Computed values

Cu4NiAl (P4/mmm) by DFT-HSE06 (remark: doubtful: the cell is unstable against strain in DFT) -> elastic stiffness c44 99.31 GPa, Poisson's ratio (Voigt–Reuss–Hill average) 0.366
Mg4S3Te (R3m) by PET-OMAD-S (machine-learned potential) -> elastic stiffness c44 13.18 GPa, Poisson's ratio (Voigt–Reuss–Hill average) 0.352, isotropic aggregate V_P 5.043 km s⁻¹, shear sound speed (polycrystalline) 2.412 km s⁻¹, elastic Debye temperature θ_D 276.5 K
SrSbAsO6 (P312) by SevenNet-0 (machine-learned potential) -> elastic stiffness c44 37.55 GPa, Poisson's ratio (Voigt–Reuss–Hill average) 0.295, isotropic aggregate V_P 5.647 km s⁻¹, shear sound speed (polycrystalline) 3.047 km s⁻¹, elastic Debye temperature θ_D 419.8 K
CaNaTeI (R3m) by PET-OMAD-S (machine-learned potential) -> elastic stiffness c44 8.95 GPa, Poisson's ratio (Voigt–Reuss–Hill average) 0.273, isotropic aggregate V_P 2.837 km s⁻¹, shear sound speed (polycrystalline) 1.585 km s⁻¹, elastic Debye temperature θ_D 163.9 K
YZrAu2Ge2 (P3m1) by MACE-MPA-0 (machine-learned potential) -> elastic stiffness c44 58.95 GPa, Poisson's ratio (Voigt–Reuss–Hill average) 0.314, isotropic aggregate V_P 3.852 km s⁻¹, shear sound speed (polycrystalline) 2.005 km s⁻¹, elastic Debye temperature θ_D 245.3 K
AuSnAs (P3m1) by SevenNet-l3i5 (machine-learned potential) -> elastic stiffness c44 27.89 GPa, Poisson's ratio (Voigt–Reuss–Hill average) 0.379, isotropic aggregate V_P 3.105 km s⁻¹, shear sound speed (polycrystalline) 1.371 km s⁻¹, elastic Debye temperature θ_D 161.7 K
V3AuCu (I4mm) by PET-OMat-S (machine-learned potential) -> elastic stiffness c44 40.71 GPa, Poisson's ratio (Voigt–Reuss–Hill average) 0.366, isotropic aggregate V_P 4.903 km s⁻¹, shear sound speed (polycrystalline) 2.255 km s⁻¹, elastic Debye temperature θ_D 313.9 K
beta-WSi2 by DFT-r2SCAN -> elastic stiffness c44 155.3 GPa, Poisson's ratio (Voigt–Reuss–Hill average) 0.218, isotropic aggregate V_P 6.780 km s⁻¹, shear sound speed (polycrystalline) 4.071 km s⁻¹, elastic Debye temperature θ_D 565.1 K; vs observed: WSi2 (I4/mmm): Poisson's ratio = 0.15 (single crystal, ultrasonic pulse echo at room temperature), Debye temperature = 715 K
scheelite-type BaMoO4 (I41/a) by DFT-PBEsol -> elastic stiffness c44 27.65 GPa, highest phonon frequency at q = 0 for the cell used in the calculation 886.2 cm-1, Poisson's ratio (Voigt–Reuss–Hill average) 0.325, isotropic aggregate V_P 4.389 km s⁻¹, shear sound speed (polycrystalline) 2.233 km s⁻¹, elastic Debye temperature θ_D 293.6 K; vs observed: Debye temperature = 295 K (calorimetric, relaxation calorimetry at very low temperatures)
BaPdO3 (P6322) by SevenNet-l3i5 (machine-learned potential) -> elastic stiffness c44 30.25 GPa, Poisson's ratio (Voigt–Reuss–Hill average) 0.328, isotropic aggregate V_P 4.714 km s⁻¹, shear sound speed (polycrystalline) 2.385 km s⁻¹, elastic Debye temperature θ_D 303.6 K
ScCsSe2 (R3m) by PET-OMat-S (machine-learned potential) -> elastic stiffness c44 19.25 GPa, Poisson's ratio (Voigt–Reuss–Hill average) 0.261, isotropic aggregate V_P 3.746 km s⁻¹, shear sound speed (polycrystalline) 2.130 km s⁻¹, elastic Debye temperature θ_D 227.3 K
Al4Sb3As (R-3m) by PET-OMAD-S (machine-learned potential) -> elastic stiffness c44 43.40 GPa, Poisson's ratio (Voigt–Reuss–Hill average) 0.310, isotropic aggregate V_P 4.453 km s⁻¹, shear sound speed (polycrystalline) 2.334 km s⁻¹, elastic Debye temperature θ_D 278.8 K
MoRu2Ag (P4/mmm) by MACE-MPA-0 (machine-learned potential) -> elastic stiffness c44 83.37 GPa, Poisson's ratio (Voigt–Reuss–Hill average) 0.337, isotropic aggregate V_P 4.750 km s⁻¹, shear sound speed (polycrystalline) 2.355 km s⁻¹, elastic Debye temperature θ_D 316.6 K
HfLiNaF6 (P312) by PET-MAD-S 1.6 (machine-learned potential) -> elastic stiffness c44 39.45 GPa, Poisson's ratio (Voigt–Reuss–Hill average) 0.271, isotropic aggregate V_P 4.430 km s⁻¹, shear sound speed (polycrystalline) 2.483 km s⁻¹, elastic Debye temperature θ_D 357.0 K
BaPdAgZn (R3m) by MACE-MPA-0 (machine-learned potential) -> elastic stiffness c44 12.47 GPa, Poisson's ratio (Voigt–Reuss–Hill average) 0.310, isotropic aggregate V_P 3.040 km s⁻¹, shear sound speed (polycrystalline) 1.595 km s⁻¹, elastic Debye temperature θ_D 180.2 K
LiMgSeCl (R3m) by PET-OMAD-S (machine-learned potential) -> elastic stiffness c44 5.32 GPa, Poisson's ratio (Voigt–Reuss–Hill average) 0.378, isotropic aggregate V_P 3.992 km s⁻¹, shear sound speed (polycrystalline) 1.766 km s⁻¹, elastic Debye temperature θ_D 205.9 K
Al2ZnRhSr (I4mm) by PET-OMat-S (machine-learned potential) -> elastic stiffness c44 33.51 GPa, Poisson's ratio (Voigt–Reuss–Hill average) 0.325, isotropic aggregate V_P 4.341 km s⁻¹, shear sound speed (polycrystalline) 2.211 km s⁻¹, elastic Debye temperature θ_D 269.9 K
Pd3Ti2Mg (P4/mmm) by PET-OMat-S (machine-learned potential) -> elastic stiffness c44 65.03 GPa, Poisson's ratio (Voigt–Reuss–Hill average) 0.345, isotropic aggregate V_P 4.798 km s⁻¹, shear sound speed (polycrystalline) 2.332 km s⁻¹, elastic Debye temperature θ_D 310.4 K
LiLaSTe (R-3m) by PET-OMat-S (machine-learned potential) -> elastic stiffness c44 20.89 GPa, Poisson's ratio (Voigt–Reuss–Hill average) 0.306, isotropic aggregate V_P 3.761 km s⁻¹, shear sound speed (polycrystalline) 1.989 km s⁻¹, elastic Debye temperature θ_D 218.4 K
In4P2AsSb (I-42m) by PET-OMAD-S (machine-learned potential) -> elastic stiffness c44 33.24 GPa, Poisson's ratio (Voigt–Reuss–Hill average) 0.294, empirical-model Hv 3.871 GPa, isotropic aggregate V_P 4.077 km s⁻¹, shear sound speed (polycrystalline) 2.203 km s⁻¹, elastic Debye temperature θ_D 240.4 K
Al5PBi2Sb2 (R3m) by DFT-PBEsol -> elastic stiffness c44 24.07 GPa, Poisson's ratio (Voigt–Reuss–Hill average) 0.281, isotropic aggregate V_P 4.277 km s⁻¹, shear sound speed (polycrystalline) 2.361 km s⁻¹, elastic Debye temperature θ_D 256.9 K
YIn2Sc4N7 (R3m) by PET-MAD-S 1.6+D3(BJ) (machine-learned potential) -> elastic stiffness c44 110.8 GPa, Poisson's ratio (Voigt–Reuss–Hill average) 0.223, isotropic aggregate V_P 7.807 km s⁻¹, shear sound speed (polycrystalline) 4.661 km s⁻¹, elastic Debye temperature θ_D 671.7 K
TlLaSSe (P-6m2) by SevenNet-l3i5 (machine-learned potential) -> elastic stiffness c44 11.87 GPa, Poisson's ratio (Voigt–Reuss–Hill average) 0.320, isotropic aggregate V_P 3.056 km s⁻¹, shear sound speed (polycrystalline) 1.574 km s⁻¹, elastic Debye temperature θ_D 166.8 K
FrYO2 (P63/mmc) by PET-MAD-S 1.6 (machine-learned potential) -> elastic stiffness c44 10.16 GPa, Poisson's ratio (Voigt–Reuss–Hill average) 0.344, isotropic aggregate V_P 4.303 km s⁻¹, shear sound speed (polycrystalline) 2.097 km s⁻¹, elastic Debye temperature θ_D 260.0 K